Simulation summary

| Formula | Symmetry | System | Functional | Result | observed |
|---|---|---|---|---|---|
| Al2NbO8Ta | #8 | - | DFT-LDA | volume 11.5 Å³/atom | - |
| zircon-type HfO4Si (110) surface | - | 9.4 Å film | DFT (PBE) | mean distance to the nearest neighbour 1.736 Å; distance between the film's outermost nuclei 8.963 Å; shortest distance between two atoms 1.639 Å | - |
| tetragonal perovskite O3RuSr | #140 | - | DFT (PBE) | net moment 0.34 μB/atom | O3RuSr (Pnma): net moment 0.324 μB/atom (roughly, extrapolated to 0 K, by SQUID magnetometry, on a single crystal) |
| VPtNi | Imm2 | - | r²SCAN+SOC | density of states within about 0.2 eV of the Fermi level 0.800 states/eV per atom; mean Fermi velocity 3.566 10⁵ m/s | - |
| InAlAs2 | Cm | - | r2SCAN meta-GGA | computed band gap 1.13 eV | - |
| Ge11Si3 | P1 | - | GFN1-xTB (tight binding) | computed widest gap near the Fermi level 0.260 eV; computed gap between filled and empty levels 0.260 eV | - |
| HfZrN2 | P4/mmm | O substituting for N (next to 2 Hf and 4 Zr), under +1% of biaxial strain in the (001) plane, 1 in 16 | SevenNet-l3i5 (machine-learned potential) | substitution energy -1.27 eV | - |
| MgO | Fm-3m | (110) surface, 13.5 Å film | PBEsol+D3(BJ) | ionization energy 4.71 eV | MgO (Fm-3m): ionisation energy 6.7 eV (MIES) |